DFT results

Q: What does DFT (LDA) give for Pb₂GeSiO₈ (C2/m)?
A: The ρ is 8.100 g/cm^3, the mean NN distance is 1.865 Å, the lattice parameter a is 9.205 Å, the length of lattice vector b is 6.143 Å, the lattice parameter c is 4.664 Å and the conventional-cell β is 91.15 degrees.

Task: estimate the DFT-PBE result for MgPt (P2₁3) (-0.5% biaxial strain parallel to (001)).
Answer: ρ 11.11 g/cm^3, mean NN distance 2.668 Å, shortest Pt–neighbor distance in the first coordination shell 2.668 Å, maximum first-shell bond length around platinum 2.778 Å and out-of-plane strain normal to (001) 0.578 %

Task: estimate the rev-vdW-DF2 result for GeTe (P6₃mc).
Answer: ρ 4.860 g/cm^3, mean NN distance 2.818 Å, lattice parameter a 5.057 Å, lattice parameter c 6.177 Å and d_min(Ge–any atom) 2.818 Å
In the lab, GeTe (R3m) shows a density of 6.2 g/cm³.

Q: What does DFT-PBEsol give for NbP (I41md)?
A: The ρ is 6.620 g/cm^3, the mean NN distance is 2.517 Å, the lattice parameter a is 3.318 Å, the lattice parameter c is 11.29 Å and the average Nb-site bond length (6 nearest neighbors) is 2.521 Å.
Experimentally, NbP (I41md) has a density of 6.48 g/cm³ (β) and a = 3.335, c = 11.379 Å (non-centrosymmetric tetragonal, 300 K, powder XRD).

Task: estimate the DFT-PBEsol result for NaCl-type InAs (-0.8% uniaxial strain parallel to [110]).
Answer: ρ 6.991 g/cm^3, mean NN distance 2.823 Å, shortest In–neighbor distance in the first coordination shell 2.823 Å, maximum first-shell bond length around indium 2.828 Å and mean ε_trans 0.264 %
Experimentally, unstrained InAs (zincblende, F-43m) has a density of 5.667 g/cm³.

Task: estimate the PBE+D3(BJ) result for PTaBr8 (P2/m).
Answer: ρ 4.892 g/cm^3, mean NN distance 2.489 Å, lattice parameter a 5.965 Å, length of lattice vector b 7.338 Å, lattice parameter c 6.612 Å and conventional-cell β 93.29 degrees

Q: What does DFT (LDA) give for V₆PN₂ (P3̄1m) (ordered, space group P3̄1m, 33% unlike pairs)?
A: The ρ is 6.007 g/cm^3, the mean NN distance is 1.995 Å, the lattice parameter a is 4.892 Å and the lattice parameter c is 9.726 Å.

Q: What does DFT-PBE give for Pb2SnTiO6 (Pm)?
A: The ρ is 8.166 g/cm^3, the mean NN distance is 2.060 Å, the lattice parameter a is 4.286 Å, the length of lattice vector b is 4.023 Å, the lattice parameter c is 7.984 Å and the conventional-cell β is 90.22 degrees.

Task: estimate the r2SCAN+D3(BJ) result for moschelite (HgI) (I4/mmm).
Answer: ρ 7.595 g/cm^3, mean NN distance 2.697 Å, lattice parameter a 4.933 Å, lattice parameter c 11.77 Å and I-site bond distance averaged over the first neighbor shell 2.768 Å
When HgI (I4/mmm) is measured, the density is 7.7 g/cm³ (tetragonal, X-ray density) and a = 4.93, c = 11.64 Å (D3_1 type).

Task: estimate the PBE+D3(BJ) result for HfSTe (P6̄m2).
Answer: ρ 7.639 g/cm^3, mean NN distance 2.724 Å, lattice parameter a 3.612 Å, lattice parameter c 13.02 Å and average Hf-site bond length (6 nearest neighbors) 2.724 Å

Q: What does DFT-r2SCAN give for CSi₃ (R3̄m)?
A: The ρ is 2.607 g/cm^3, the mean NN distance is 2.088 Å, the lattice parameter a is 4.735 Å, the lattice parameter c is 9.473 Å and the average C-site bond length (6 nearest neighbors) is 2.088 Å.

Q: What does DFT-r2SCAN give for CdV2O6 (Fm-3m)?
A: The ρ is 5.077 g/cm^3, the mean NN distance is 1.936 Å, the lattice parameter a is 7.404 Å and the average Cd-site bond length (12 nearest neighbors) is 2.618 Å.
In the lab, CdV2O6 (C2/m) shows a density of 4280 kg/m³.

Task: estimate the PBE+D3(BJ) result for ZrSnSe4 (P2/m).
Answer: ρ 5.780 g/cm^3, mean NN distance 2.698 Å, lattice parameter a 5.975 Å, length of lattice vector b 3.773 Å, lattice parameter c 6.706 Å and conventional-cell β 92.21 degrees

Q: What does DFT-PBEsol give for WTiC₂ (Pmm2)?
A: The ρ is 10.18 g/cm^3, the mean NN distance is 2.166 Å, the lattice parameter a is 2.781 Å, the length of lattice vector b is 2.929 Å, the lattice parameter c is 5.124 Å and the average Ti-site bond length (6 nearest neighbors) is 2.221 Å.

Task: estimate the DFT-PBEsol result for Zn2ScAl3O8 (R-3m).
Answer: ρ 4.549 g/cm^3, mean NN distance 1.939 Å, lattice parameter a 5.772 Å, lattice parameter c 14.60 Å and average Sc-site bond length (6 nearest neighbors) 2.064 Å

Task: estimate the DFT-PBEsol result for RuRh (Cmmm).
Answer: ρ 12.25 g/cm^3, mean NN distance 2.627 Å, lattice parameter a 2.656 Å, length of lattice vector b 4.534 Å, lattice parameter c 4.592 Å and average Rh-site bond length (10 nearest neighbors) 2.643 Å

Q: What does DFT-r2SCAN give for ScSbO₃ (R3̄)?
A: The ρ is 5.209 g/cm^3, the mean NN distance is 2.058 Å, the lattice parameter a is 5.753 Å, the lattice parameter c is 14.33 Å and the average Sc-site bond length (6 nearest neighbors) is 2.156 Å.

Q: What does DFT-PBE give for Cu₂NiIn (F4̄3m)?
A: The ρ is 8.957 g/cm^3, the mean NN distance is 2.626 Å, the lattice parameter a is 6.063 Å and the average In-site bond length (8 nearest neighbors) is 2.626 Å.

Q: What does DFT-PBEsol give for Ti (Fm-3m) (-0.8% uniaxial strain along [110])?
A: The ρ is 4.782 g/cm^3, the mean NN distance is 2.844 Å, the shortest Ti–neighbor distance in the first coordination shell is 2.844 Å, the maximum first-shell bond length around titanium is 2.870 Å and the mean ε_trans is 0.285 %.
Measurements on unstrained Ti (α, hexagonal, P63/mmc) find a density of 4.5 g/cm³.

Q: What does DFT-PBEsol give for hcp Re?
A: The ρ is 21.24 g/cm^3, the mean NN distance is 2.730 Å, the lattice parameter a is 2.751 Å, the lattice parameter c is 4.441 Å and the average Re-site bond length (12 nearest neighbors) is 2.741 Å.
In experiments on it, the density is 21.04 g/cm³ (hexagonal close-packed) and a = 2.76, c = 4.458 Å (hexagonal).

Task: estimate the rev-vdW-DF2 result for InCl₃ (P2₁/c).
Answer: ρ 3.204 g/cm^3, mean NN distance 2.375 Å, lattice parameter a 8.457 Å, length of lattice vector b 5.306 Å, lattice parameter c 10.75 Å and conventional-cell β 108.1 degrees
Measurements on InCl3 (C2/m) find a density of 3.46 g/cm³ (298 K).

Task: estimate the rev-vdW-DF2 result for HfSi2C3 (P3m1).
Answer: ρ 6.411 g/cm^3, mean NN distance 1.883 Å, lattice parameter a 2.900 Å, lattice parameter c 9.624 Å and Hf-site bond distance averaged over the first neighbor shell 2.255 Å

Task: estimate the DFT-PBEsol result for Sn5Si9 (R3m).
Answer: ρ 4.040 g/cm^3, mean NN distance 2.475 Å, lattice parameter a 4.123 Å, lattice parameter c 70.88 Å and average Sn-site bond length (4 nearest neighbors) 2.564 Å

Task: estimate the DFT (LDA) result for In₂GaSb₃ (I4̄m2).
Answer: ρ 5.805 g/cm^3, mean NN distance 2.721 Å, lattice parameter a 4.472 Å, lattice parameter c 19.01 Å and average Sb-site bond length (4 nearest neighbors) 2.742 Å

Task: estimate the rev-vdW-DF2 result for PbGeO2 (Cmc21).
Answer: ρ 7.823 g/cm^3, mean NN distance 1.996 Å, lattice parameter a 4.871 Å, length of lattice vector b 5.042 Å, lattice parameter c 10.78 Å and average Pb-site bond length (4 nearest neighbors) 2.461 Å

Q: What does DFT-r2SCAN give for omega-Zr (P6/mmm)?
A: The ρ is 6.547 g/cm^3, the mean NN distance is 2.992 Å, the lattice parameter a is 5.039 Å, the lattice parameter c is 3.156 Å and the Zr-site bond distance averaged over the first neighbor shell is 3.218 Å.
Measurements on it find a density of 6.59 g/cm³ (ω) and a = 5.036, c = 3.109 Å (ω (hexagonal), metastable after pressure release).

Task: estimate the DFT-PBE result for Sn₂GePb (R3m).
Answer: ρ 6.104 g/cm^3, mean NN distance 2.766 Å, lattice parameter a 4.633 Å, lattice parameter c 22.71 Å and average Pb-site bond length (4 nearest neighbors) 2.857 Å

Q: What does DFT-PBE give for SrMg2Sb2 (P-3m1)?
A: The ρ is 4.093 g/cm^3, the mean NN distance is 2.994 Å, the lattice parameter a is 4.750 Å, the lattice parameter c is 7.885 Å and the average Sr-site bond length (6 nearest neighbors) is 3.407 Å.
In experiments on it, the density is 4.2 g/cm³ (Al2CaSi2 type, X-ray density) and a = 4.7, c = 7.83 Å (diffraction).

Q: What does DFT-PBEsol give for Al₂GaP₃ (Imm2)?
A: The ρ is 2.945 g/cm^3, the mean NN distance is 2.362 Å, the lattice parameter a is 3.861 Å, the length of lattice vector b is 11.59 Å, the lattice parameter c is 5.460 Å and the average Al-site bond length (4 nearest neighbors) is 2.366 Å.

Task: estimate the DFT-PBE result for CeBa₂NbO₆ (P4/mmm).
Answer: ρ 6.191 g/cm^3, mean NN distance 2.254 Å, lattice parameter a 4.318 Å, lattice parameter c 8.682 Å and average Ce-site bond length (4 nearest neighbors) 2.159 Å

Task: estimate the DFT-PBE result for PdSb (F4̄3m).
Answer: ρ 6.982 g/cm^3, mean NN distance 2.602 Å, lattice parameter a 6.010 Å and d_min(Pd–any atom) 2.602 Å
Experimentally, PdSb (sudburyite, P63/mmc) has a density of 9.37 g/cm³.

Q: What does DFT-PBE give for hexagonal WO₃ (P6/mmm)?
A: The ρ is 6.317 g/cm^3, the mean NN distance is 1.912 Å, the lattice parameter a is 7.433 Å, the lattice parameter c is 3.821 Å and the d_min(W–any atom) is 1.911 Å.
Measurements on it find a = 7.298, c = 3.899 Å (diffraction). Measurements on WO3 (P21/c) find a density of 7.16 g/cm³ (crystalline, approximate).